How well do first-principles methods describe Mg2Ir5SiB2 (P4/mbm)?

### Volume
| source | value | notes |
|---|---|---|
| expt. | 12.56 Å³/atom | diffraction |
| DFT (PBE) | 12.86 Å³/atom | calculated |
| DFT (PBEsol) | 12.52 Å³/atom | calculated |
| r2SCAN meta-GGA | 12.61 Å³/atom | calculated |